- TlC$_3$H$_2$Se (P-1, triclinic): r2SCAN volume 15.8 Å³ per atom; vs experiment: volume 15.24 Å³/atom (298 K, diffraction)
- AgSn(SO$_4$)$_2$ (R-3, rhombohedral): r2SCAN field gradient Vzz (Ag) 0.83 ×10²¹ V/m², field gradient's asymmetry (Ag) 0.00, field gradient Vzz (Sn) -1.77 ×10²¹ V/m², field gradient's asymmetry (Sn) 0.00, field gradient Vzz (S) -3.09 ×10²¹ V/m², field gradient's asymmetry (S) 0.00
- Rb$_2$CaGeBr$_6$ (Fm-3m, cubic): r2SCAN+rVV10 mean Bader basin volume (Rb) 32.8 Å³, mean Bader basin volume (Ca) 13.1 Å³, mean Bader basin volume (Ge) 16.4 Å³, mean Bader basin volume (Br) 41.4 Å³
- LiTlZrSe$_3$ (P2$_1$/m, monoclinic): r2SCAN+rVV10 mean Bader basin volume (Li) 3.4 Å³, mean Bader basin volume (Tl) 30.4 Å³, mean Bader basin volume (Zr) 13.6 Å³, mean Bader basin volume (Se) 34.3 Å³
- InAsTe$_3$ (P2$_1$/m, monoclinic): r2SCAN+rVV10 interband ε2 (0.5 eV) 2.0, interband ε2 (0.75 eV) 4.6, interband ε2 (1 eV) 8.7, interband ε2 (1.25 eV) 13, interband ε2 (1.5 eV) 20, interband ε2 (2 eV) 27
- HoFeO$_3$ (Pnma, orthorhombic): r2SCAN+U net moment without 4f moments 0.00 μB per formula unit
- Y$_5$Os$_4$Si$_{14}$ (P2$_1$/c, monoclinic): r2SCAN formation energy -0.67 eV per atom
- C$_{14}$H$_6$CuN$_7$ (C222$_1$, orthorhombic): r2SCAN+rVV10 shifted to the HSE06 gap refractive index at 589 nm (along a) 1.91, refractive index at 589 nm (along b) 1.97, refractive index at 589 nm (along c) 1.85
- CsFeCrCl$_6$ (C2, monoclinic): r2SCAN+U+rVV10 electron mass (at 13° from [10−1]) 22 m_e
- RbPbPS4 (P212121): r2SCAN+rVV10 electron effective mass 0.84 electron masses
- Al5CuPtSr (Imm2, no. 44): r2SCAN volume 18.4 Å³ per atom
- TiMnNi2Ir2Al2 (P-4m2): r2SCAN nearest neighbours (Mn–Ni) 2.56 Å, nearest neighbours (Ni–Al) 2.56 Å, nearest neighbours (Ir–Al) 2.57 Å, nearest neighbours (Ti–Ir) 2.57 Å